DFT results

pyrite-type OsS<sub>2</sub> [Pa-3]
functional: HSEsol
volume: 14 Å³/atom
measured: volume = 14.79 Å³/atom (diffraction)